Computed values

[BLYP+D3] In2SeS in R3m, atomically thin sheet, 2-layer-thick film: computed smallest valence-to-conduction band gap at the same k-point = 0.785 eV
[PBE] BaCuP (11-20) surface in P63/mmc, 4.2 Å thin film: computed smallest valence-to-conduction band gap at the same k-point = 0.839 eV
[r2SCAN+D3(BJ)] PbSnO2 in P4/nmm: computed smallest valence-to-conduction band gap at the same k-point = 1.940 eV
[rev-vdW-DF2] wurtzite aluminum arsenide (10-10) surface, 3.5 Å thin film: computed smallest valence-to-conduction band gap at the same k-point = 2.589 eV [experiment: bulk AlAs (phase not stated): smallest direct gap = 3.13 eV (4 K)]
[HSE06@PBE] In2O3, (0001) film, about 10 Å thick: computed smallest valence-to-conduction band gap at the same k-point = 2.812 eV
[PBE] KInTe2 (101) surface in I4/mcm, 11.3 Å thin film: computed smallest valence-to-conduction band gap at the same k-point = 1.412 eV
[GLLB-SC] CdHgS2 (11-20) surface in P3m1, 4.2 Å thin film: computed smallest valence-to-conduction band gap at the same k-point = 3.418 eV
[HSE06@PBE] Ga2Al2P3As in Cm, (010) surface, 9.8 Å film: computed smallest valence-to-conduction band gap at the same k-point = 2.501 eV
[HSE06@PBE] TlGaSSe in P3m1, sheet, 2 layers: computed smallest valence-to-conduction band gap at the same k-point = 0.741 eV
[HSE06@PBE] GaAl4P5 (100) surface in I-4, 8.6 Å thin film: computed smallest valence-to-conduction band gap at the same k-point = 1.623 eV
[HSE06@PBE] Sn3S2Se4 in Cm: computed smallest valence-to-conduction band gap at the same k-point = 1.289 eV
[HSE06@PBE] Mo3SSe3Te2 in Cm, atomically thin sheet, 1-layer slab: computed smallest valence-to-conduction band gap at the same k-point = 1.920 eV
[PBEsol] Sc3AlN4 in C2/m, (010) surface, 4.6 Å film: computed smallest valence-to-conduction band gap at the same k-point = 0.368 eV
[PBE] M'-yttrium tantalate (010) surface in P2/c, 16.3 Å thin film: computed smallest valence-to-conduction band gap at the same k-point = 4.222 eV [experiment: bulk YTaO4 (C2/c): band gap = 5.0 eV (transmittance)]
[r2SCAN] rock-salt lithium chloride: computed smallest valence-to-conduction band gap at the same k-point = 7.275 eV [experiment: band gap = 9.4 eV (rock salt, mostly low-temperature values)]
[PBE] beta-Y2Si2O7 in C2/m, (110) surface, 16.1 Å film: computed smallest valence-to-conduction band gap at the same k-point = 4.338 eV
[revPBE+SOC] alpha-germanium telluride (11-20) surface in R3m, 10.4 Å thin film: computed smallest valence-to-conduction band gap at the same k-point = 0.575 eV
[PBE] NaBiSSe in R3m, (11-20) surface, 8.3 Å film: computed smallest valence-to-conduction band gap at the same k-point = 1.902 eV
[PBEsol] Al2PAs in P3m1: computed smallest valence-to-conduction band gap at the same k-point = 1.872 eV
[PBE0+D3(BJ)] In3AsSb2 (010) surface in Imm2, 20.7 Å thin film: computed smallest valence-to-conduction band gap at the same k-point = 1.129 eV
[HSE06] GeSb2Se4 in R3m, atomically thin sheet, 1-layer slab: computed smallest valence-to-conduction band gap at the same k-point = 0.644 eV
[PBE] zirconia (100) surface in Pca21, 8.0 Å thin film: computed smallest valence-to-conduction band gap at the same k-point = 3.705 eV [experiment: bulk ZrO2 (monoclinic, P21/c): smallest direct gap = 5.3 eV (electron energy loss spectroscopy)]
[PBEsol+D3(BJ)] In5P3Sb2 (100) surface in Imm2, 6.5 Å thin film: computed smallest valence-to-conduction band gap at the same k-point = 0.734 eV
[PBEsol] PdSeS (010) surface in P212121, 8.7 Å thin film (remark: doubtful: the gap is so narrow that the bands may be crossed or inverted): computed smallest valence-to-conduction band gap at the same k-point = 0.315 eV [experiment: bulk PdSeS (alloy, Pbca): band gap = 0.65 eV]
[HSE06@PBE] zinc sulfide (001) surface in P42/mnm, 15.2 Å thin film: computed smallest valence-to-conduction band gap at the same k-point = 3.534 eV [experiment: bulk ZnS (β, F-43m): band gap = 3.66 eV]
[HSE03] GeSc2Se2Te2 (100) surface in Imm2, 5.7 Å thin film: computed smallest valence-to-conduction band gap at the same k-point = 1.647 eV
[PBE+D3] Na6SbBi in P-6m2, (11-20) surface, 13.6 Å film (remark: doubtful: the gap is so narrow that the bands may be crossed or inverted): computed smallest valence-to-conduction band gap at the same k-point = 0.035 eV
[PBE+D3(BJ)] MgPbO2 in P4mm, atomically thin sheet, 1-layer slab: computed smallest valence-to-conduction band gap at the same k-point = 3.282 eV
[PBE0@PBE] Mo2S3Se in C2/m: computed smallest valence-to-conduction band gap at the same k-point = 2.571 eV
[HSE06@PBE] Al2SiO5 in Cmcm: computed smallest valence-to-conduction band gap at the same k-point = 7.540 eV [experiment: Al2SiO5 (Pnma): band gap = 9.1 eV (single crystal, XPS valence edge plus core-level electron energy loss onset)]
[HSE06@PBE] hexagonal potassium antimonide (0001) surface, 21.4 Å thin film: computed smallest valence-to-conduction band gap at the same k-point = 1.031 eV [experiment: K3Sb (hexagonal, P63/mmc): band gap = 1.1 eV (n-type photocathode)]
[GLLB-SC] Zn2PI (11-20) surface in R3m, 8.1 Å thin film: computed smallest valence-to-conduction band gap at the same k-point = 3.530 eV